Formula & Symmetry & System & Theory & Remark & Result & measured \\
\hline
triclinic Mn$_{3}$HgTe$_{4}$ & P1 & - & GGA-PBEsol & doubtful & harmonic mean of the directional hole effective masses 0.986 m₀ & - \\
trigonal Cd$_{6}$Zn$_{2}$SSe$_{7}$ & P3m1 & - & DFT-LDA & - & harmonic mean of the directional hole effective masses 0.194 m₀ & - \\
trigonal SrMg$_{2}$F$_{6}$ & P-31m & - & HSE & - & theoretical bandgap energy 9.4 eV & - \\
Zn2GaAl3O8 & R-3m & - & PET-MAD-S 1.6 (machine-learned potential) & - & bulk modulus B$_{0}$ 193 GPa & - \\
monoclinic Au$_{4}$SnSiBi$_{4}$ & Pm & -0.75% isotropic strain within the (001) plane & DFT-LDA & - & N(E) within ~0.2 eV of E$_{F}$ 0.468 states/eV per atom & - \\
trigonal Mo$_{2}$CrS$_{2}$Se$_{4}$ & P3m1 & - & HSE & not the ground state; doubtful: it includes the strain energy of another functional's geometry & ΔH$_{f}$ -0.6 eV atom⁻¹ & - \\
L12 Mn$_{3}$Ge & - & -1% isotropic strain within the (001) plane & PET-OMat-S (machine-learned potential) & without LO-TO splitting & highest phonon wavenumber at q = 0 (without LO–TO splitting) 311 1/cm & - \\
TiSSe & Pmn21 & - & rVV10 & - & atomic volume 21 Å^3/atom & - \\
tetragonal BaTeSe$_{2}$ & P4mm & +1% isotropic strain within the (001) plane & WC & doubtful: the k-points may have missed a band edge, or a crossing of bands & N(E) within ~0.2 eV of E$_{F}$ 0.065 states/eV per atom & - \\
rhombohedral niobium gallium carbide & R-3m & - & HSE & - & ΔH$_{f}$ -0.6 eV atom⁻¹ & - \\
orthorhombic tin dioxide & Pbca & - & HSE & - & d$_{max}$ from O to its first coordination shell 2.287 Å & - \\
cubic IrPtSi & F-43m & - & DFT-LDA & - & bulk modulus B$_{0}$ 274 GPa & - \\
GaAl4As5 & Imm2 & - & DFT-LDA & doubtful: it includes the strain energy of another functional's geometry & ΔH$_{f}$ -0.4 eV atom⁻¹ & - \\
rhombohedral nickel(II) telluride & R-3m & +2% uniaxial deformation along [1-100] & HSE06+D3(BJ) & - & N(E) within ~0.2 eV of E$_{F}$ 0.471 states/eV per atom; avg. Fermi velocity v$_{F}$ 7.260 10⁵ m/s; elastic strain energy 0.472 meV atom⁻¹; σ$_{uniaxial}$ (tensile > 0) 0.698 GPa & - \\
rhombohedral MgLaAgAu & R3m & - & HSE & - & N(E) within ~0.2 eV of E$_{F}$ 0.628 states/eV per atom; avg. Fermi velocity v$_{F}$ 5.829 10⁵ m/s & - \\
rhombohedral Cu$_{5}$S$_{4}$Te & R3m & - & r²SCAN & - & crystallographic density D$_{x}$ 5.133 g/cc; average nearest-neighbour interatomic distance 2.259 Å; lattice parameter along the a axis 3.691 Å; c 47.17 Å; mean Cu-site bond distance (CN = 4) 2.304 Å & - \\
tetragonal GaAl$_{2}$N$_{3}$ & I-4m2 & -3% uniaxial deformation along [001] & PBEsol on HSE06 bands + SOC & - & isotropically averaged electron mobility μ$_{e}$ at room temperature 577.7 cm² V⁻¹ s⁻¹; longitudinal electron mobility (parallel to stress, 300 K) 463.2 cm² V⁻¹ s⁻¹; average electron mobility perpendicular to the stress at room temperature 634.9 cm² V⁻¹ s⁻¹; isotropically averaged hole mobility (T = 300 K) 36.66 cm² V⁻¹ s⁻¹; hole mobility along the stress direction at room temperature 38.12 cm² V⁻¹ s⁻¹; 300 K mobility of holes averaged over directions perpendicular to the stress 35.94 cm² V⁻¹ s⁻¹ & - \\
orthorhombic Na$_{2}$HgSiS$_{2}$Se$_{2}$ & Fmm2 & - & DFT-LDA & - & ΔH$_{f}$ -0.7 eV atom⁻¹ & - \\
cubic lithium oxide & Fm-3m & +3% uniaxial deformation along [001] & r²SCAN & - & wavenumber of the lowest-lying optical phonon at the Brillouin zone centre (negative if imaginary) 437.0 1/cm; ⟨ε$_{∞}$⟩ 2.742; directionally averaged long-wavelength refractive index 1.656; birefringence (n$_{e}$ − n$_{o}$) -0.002 & unstrained Li2O (Fm-3m): electronic permittivity 2.68 (infrared reflectivity); unstrained Li2O (cubic, Fm-3m): refractive index 1.644 (at 589 nm, 298 K) \\
triclinic SiGe$_{3}$S$_{4}$Se$_{4}$ & P1 & - & r²SCAN+D3(BJ)-ATM & - & harmonic mean of the directional hole effective masses 1.024 m₀ & - \\
hexagonal lead(II) oxide & P6$_{3}$/mmc & lattice parameters set to BaO values & optB88-vdW & doubtful: the result may have an error that comes from the set-up or the analysis & wavenumber of the lowest-lying optical phonon at the Brillouin zone centre (negative if imaginary) -230.5 1/cm & - \\
Y2ScPt6Pd3 & C2/m & +1.5% biaxial strain in the (010) plane, other dimensions held & r²SCAN & - & N(E) within ~0.4 eV of E$_{F}$ 0.662 states/eV per atom; elastic strain energy 9.119 meV atom⁻¹; mean in-plane stress σ$_{∥}$ (positive = tensile) 5.559 GPa & - \\
tetragonal Ti$_{3}$Mo$_{2}$Pt & P4/mmm & under 4 GPa & HISS & without LO-TO splitting & highest phonon wavenumber at q = 0 (without LO–TO splitting) 321 1/cm & - \\
hexagonal HgP$_{2}$ & P6$_{3}$/mmc & under 2 GPa & r²SCAN+D3(BJ) & - & theoretical min. direct gap 0.333 eV & - \\
BaRu2O6 & P-31m & - & WC & - & N(E) within ~0.4 eV of E$_{F}$ 0.587 states/eV per atom & - \\
monoclinic RbKI$_{2}$O$_{6}$ & Pm & - & r²SCAN & - & atomic volume 18 Å^3/atom & - \\
tetragonal Si$_{3}$GeS$_{8}$ & I-42m & - & HSE06+D3(BJ) & - & ΔH$_{f}$ -0.7 eV atom⁻¹ & - \\
cubic dicobalt silicide & Fm-3m & - & MACE-MPA-0 (machine-learned potential) & - & ΔH$_{f}$ -0.2 eV atom⁻¹ & Co2Si (Pnma): formation enthalpy -27.6 kcal/mol (298 K, listed as formation energy) \\
orthorhombic W$_{2}$MoSi$_{6}$ & Fmmm & - & PET-OMAD-S (machine-learned potential) & - & ΔH$_{f}$ -0.5 eV atom⁻¹ & - \\
Ni3InSn2 & P6/mmm & +3% biaxial strain in the (0001) plane, other dimensions held & PET-OMat-S (machine-learned potential) & - & wavenumber of the lowest-lying optical phonon at the Brillouin zone centre (negative if imaginary) 68.81 1/cm & - \\
CdI2-type silicon disulfide & - & - & B3PW91 & - & theoretical bandgap energy 2.6 eV & - \\
RbKLi2Te2 & P4mm & - & GAM & - & wavenumber of the lowest-lying optical phonon at the Brillouin zone centre (negative if imaginary) 57.11 1/cm & - \\